First-principles data

trigonal Y2Al3BN6 (P3m1) by PBE (remark: doubtful) -> mean electron mass 0.35 m_e
rhombohedral ZnGeN2 (R3m), -1% strain applied along the [0001] axis by PBEsol (remark: without LO-TO splitting) -> top optical phonon 773 cm-1; vs experiment: unstrained ZnGeN2 (Pna21): highest zone-centre phonon 785.9 cm⁻¹ (single crystal, polarized micro-Raman)
hexagonal TaInS2 (P-6m2) by PBE -> elastic constant C13 6.12 GPa, elastic constant C33 104.5 GPa, elastic constant C44 8.34 GPa, Poisson's ratio (Hill average) 0.288
tetragonal Sr2Ir2O5 (P4/mmm) by LAK -> net moment 0.23 μB/atom